First-principles data

rhombohedral ordered Hg0.25Cd0.75Se0.5Te0.5 (R3m, #160) / r²SCAN / volume: 32 Å³ per atom
monoclinic Sr5CaO6 (C2/m, #12), biaxially strained by -2% in the (010) plane / rigid-ion Morse (force field) / volume: 16 Å³ per atom
Ti8NiCd3 (P4/mmm) / r²SCAN+rVV10 / volume: 17 Å³ per atom
monoclinic MnCu3Fe6Al6 (C2, #5), biaxially strained by -1% in the (010) plane / PET-OMat-S (machine-learned potential) / volume: 12 Å³ per atom
C6H11AuCl2S3 (P212121), +2% uniaxial strain along [001] / r²SCAN+D3(BJ) / volume: 12 Å³ per atom; vs lab value: unstrained C6H11AuCl2S3 (P212121): volume = 12.47 Å³/atom (173 K, diffraction)
orthorhombic CdAl2O4 (Imma, #74) / PBEsol / volume: 11 Å³ per atom
orthorhombic Sr2TaNO3 (Immm, #71), biaxially strained by +1.5% in the (001) plane / HSE06 / volume: 15 Å³ per atom
trigonal Cu6Hf2TaAs6 (P-31m, #162), biaxially strained by -1.5% in the (11-20) plane / optPBE-vdW / volume: 17 Å³ per atom
CuInSn (P4mm), at 1 GPa / SCAN / volume: 20 Å³ per atom
orthorhombic TaRuCoAl (Pmmm, #47) / r²SCAN / volume: 14 Å³ per atom
monoclinic C6H2Cl2O4 (P21/c, #14) / rVV10 / volume: 12 Å³ per atom; vs lab value: volume = 12.31 Å³/atom (100 K, diffraction)
rock-salt YN (Fm-3m, #225), biaxially strained by +0.8% in the (110) plane / SOGGA / volume: 14 Å³ per atom; vs lab value: unstrained YN (Fm-3m): volume = 14.50 Å³/atom (diffraction)
HfMoSi2C4 (P3m1) / MACE-MPA-0 (machine-learned potential) (remark: doubtful: it relaxed to a cell whose proportions differ from the given one's by over 8%) / volume: 12 Å³ per atom
monoclinic Ti6C5S (C2/m, #12) / PBEsol / volume: 11 Å³ per atom
monoclinic AuIn4P2 (C2/m, #12) / SevenNet-0 (machine-learned potential) / volume: 25 Å³ per atom
ferroelectric LiTaO3, +1% axial strain in the [1-100] direction / PET-OMAD-S (machine-learned potential) / volume: 11 Å³ per atom; vs lab value: unstrained LiTaO3 (R3c): volume = 10.57 Å³/atom (293 K, diffraction)
SnGeSSe3 (P21/m), +4.5% biaxial strain in the (100) plane / optPBE-vdW / volume: 26 Å³ per atom
tetragonal LaRu2SiP (I4mm, #107) / PBEsol / volume: 17 Å³ per atom
orthorhombic Hf2Zr4MnSn2 (Amm2, #38) / HISS / volume: 21 Å³ per atom
rhombohedral TaS2 (R-3m, #166), -1% axial strain in the [11-20] direction / BEEF-vdW / volume: 21 Å³ per atom; vs lab value: unstrained TaS2 (Fmm2): volume = 35.06 Å³/atom (diffraction)
tetragonal YLuZr6Cu4 (I4mm, #107) / PBEsol / volume: 19 Å³ per atom
Zn3Sb2 (C2/m), +2.4% biaxial strain in the (010) plane / PBEsol / volume: 25 Å³ per atom
Fe3N2 (I4/mmm), spins alternating (100) planes / PBEsol / volume: 9 Å³ per atom
NaScTe2 (R-3m) / HSE06 / volume: 29 Å³ per atom